When BaSnS3 (P3m1, No. 156) is calculated with DFT (r2SCAN), the calculated band gap is 0.00 eV.
When Y2Al5BN8 (P3m1, No. 156) is calculated with vdW-DF-C09, the calculated band gap is 1.56 eV.
We ran HSE06@PBE on NaAgGa2S4 (C2/m, No. 12) (at 1 GPa) and found that its calculated band gap is 1.90 eV.
Measurements on ZrSe2 (P-3m1) find a band gap of 1.2 eV. When zirconium(IV) selenide (Pca21, No. 29) is calculated with HSE06@PBE, the calculated band gap is 1.36 eV.
We ran hybrid DFT (HSE06) on HgZn2S2Se (P3m1, No. 156) and found that its calculated band gap is 1.67 eV.
We ran DFT (PBEsol) on HfVO4 (P21/c, No. 14) (on the lattice of TiVO4) and found that its calculated band gap is 0.00 eV.
We ran DFT (LDA) on CdBi4Te7 (P-3m1) (at 4 GPa) (remark: doubtful: the gap is so narrow that the bands may be crossed or inverted) and found that its calculated band gap is 0.10 eV.
When Mg0.4Zn0.6O (alloy, wurtzite, P63mc) is measured, the optical gap is 4.35 eV (film, 298 K, direct-gap plot, excitonic edge, barrier layer, optical transmittance). When ordered Mg0.4Zn0.6O (R-3m, No. 166) (at 6 GPa) is calculated with DFT (LDA), the calculated band gap is 2.41 eV.
When GeTiO4 (P63, No. 173) (on the lattice of GeSiO4) is calculated with hybrid DFT (HSE06), the calculated band gap is 6.27 eV.
When CsKHfF6 (P3m1) is calculated with HSE06@PBE, the calculated band gap is 9.55 eV.
When KBrF4 (I4/mcm) is calculated with DFT (PBEsol), the calculated band gap is 3.19 eV.
We ran DFT (PBEsol) on ordered Ge0.875Si0.125 (P3m1, No. 156) (-2.25% uniaxial strain along [11-20], other dimensions held) and found that its calculated band gap is 0.00 eV.
Experiment gives unstrained BN (hexagonal, P63/mmc) a band gap of 6.0 eV. We ran PBE0@PBE on h-boron nitride (P63/mmc, No. 194) (+2.25% shear strain between [1-100] and [11-20]) and found that its calculated band gap is 5.51 eV.
Experiment gives GeS0.25Se0.75 (alloy, Pnma) a band gap of 1.27 eV (nanostructure, diffuse reflectance). When ordered GeS0.25Se0.75 (Pm, No. 6) (-2.4% biaxial strain in the (001) plane) is calculated with HSE06@PBE, the calculated band gap is 0.73 eV.
We ran revPBE+D3(BJ) on Cs2NaBiI6 (Fm-3m) and found that its calculated band gap is 2.01 eV.
When Sn3SeTe2 (P-3m1, No. 164) is calculated with PBE0 (remark: doubtful: the run may have ended in a false, metastable or unconverged electronic or spin state), the calculated band gap is 0.27 eV.
We ran r2SCANh on PbSnSSe (R3m, No. 160) (+1.6% biaxial strain in the (0001) plane) and found that its calculated band gap is 0.00 eV.
When Li2TaNbO6 (Amm2) is calculated with DFT (r2SCAN), the calculated band gap is 3.92 eV.
Measurements on unstrained CdSe (hexagonal, P63mc) find a band gap of 1.7 eV. We ran GLLB-SC on wurtzite CdSe (P63mc) (-1.6% biaxial strain in the (0001) plane) and found that its calculated band gap is 1.47 eV.
When BaPdS2 (Imma, No. 74) (on the lattice of PbPdS2) is calculated with DFT (PBEsol), the calculated band gap is 0.17 eV.
We ran DFT (LDA) on D022 VNi3 (I4/mmm) (+1% uniaxial strain along [001]) and found that its calculated band gap is 0.00 eV.
When WMoP2I2 (Pmc21, No. 26) (+2% uniaxial strain along [001]) is calculated with r2SCAN+rVV10, the calculated band gap is 0.00 eV.
When CdPbO2 (P4mm) (at 1.5 GPa) is calculated with HSE06@PBE, the calculated band gap is 2.25 eV.
In experiments on InBr (Cmcm), the band gap is 2.13 eV (an indirect exciton gap, at 2 K, by wavelength-modulated absorption, on a single crystal). When indium monobromide (Cmcm, No. 63) (+2% uniaxial strain along [100]) is calculated with HSE06@PBE, the calculated band gap is 1.39 eV.